DFT results

DFT (PBEsol) predicts that orthorhombic silver selenogallate (AgGaSe2) (space group Ama2, #40) has a cell volume per atom of 24.6 Å3/atom. When AgGaSe2 (I-42d) is measured, the volume is 24.26 Å³/atom (diffraction).

DFT (PBEsol) predicts that KCNS (space group Pbcm) (+2% uniaxial strain along [100]) (remark: doubtful) has an orientationally averaged effective hole mass (harmonic average) of 1.493 m_0.

v2-sregTM predicts that tetragonal uranium nitride chloride (UNCl) (space group P4/nmm, #129) (+3% uniaxial strain parallel to [001]) has a largest local spin magnetic moment μ_spin of 1.955 μB.

MACE-MPA-0 (machine-learned potential) gives trigonal Ir3CuAl6 (space group P3m1, #156) (+1% (0001) biaxial strain) a cell volume per atom of 15.9 Å3/atom.

HSE06 hybrid DFT gives orthorhombic Sc4As3S (space group Cmmm, #65) a cell volume per atom of 19.7 Å3/atom.

PET-OMat-S (machine-learned potential) gives orthorhombic PtCuPTe2 (space group Cmc2_1, #36) (-1% (100) biaxial strain) a ΔE vs. the undeformed cell of 1.876 meV/atom and a mean in-plane stress (negative in compression) of -1.361 GPa.

DD-r2SCANH predicts that cubic K2CaPbI6 (space group Fm-3m, #225) has a theoretical band gap of 4.86 eV.

rev-vdW-DF2 gives hexagonal Cu2NCl (space group P-6m2, #187) an electronic density of states near the Fermi level (within about 0.4 eV) of 0.778 states/eV per atom, a near-E_F spin polarization of 2.69 % and a largest local spin magnetic moment μ_spin of 0.580 μB.

rev-vdW-DF2 predicts that trigonal Sn3Se4Te2 (space group P3m1, #156) has a formation enthalpy of -0.11 eV/atom.

TASK gives R-Nb2O5 (space group C2/m) an orientationally averaged effective hole mass (harmonic average) of 1.982 m_0.

HSE06 hybrid DFT predicts that trigonal PbNi2Br6 (space group P-31m, #162) has a theoretical band gap of 2.70 eV.

r2SCAN meta-GGA gives monoclinic ordered Sc0.5Al0.5N (space group Cm, #8) an electron effective mass of 0.29 m_0.

DFT (PBEsol) gives Hf2Cr2AlC3 (space group P63/mmc) an electronic density of states near the Fermi level (within about 0.4 eV) of 0.514 states/eV per atom, a near-E_F spin polarization of 32.78 % and a largest local spin magnetic moment μ_spin of 1.574 μB.

Stillinger-Weber (force field) predicts that rhombohedral ordered Hg0.4Cd0.6Te (space group R3m, #160) has a G_Hill of 17.61 GPa, a Hill Young's modulus E_H of 46.42 GPa, a single-crystal elastic constant C11 of 68.18 GPa, a single-crystal elastic constant C12 of 30.88 GPa, a single-crystal elastic constant C13 of 28.48 GPa and a single-crystal elastic constant C33 of 70.44 GPa.

DFT (PBEsol) predicts that hexagonal BaAgBi (space group P6_3/mmc, #194) has a cell volume per atom of 31.9 Å3/atom. In the lab, it shows a volume of 32.17 Å³/atom (293 K, diffraction).

WC predicts that YCo2NiGa4 (space group R-3m) has an electronic density of states near the Fermi level (within about 0.2 eV) of 0.571 states/eV per atom.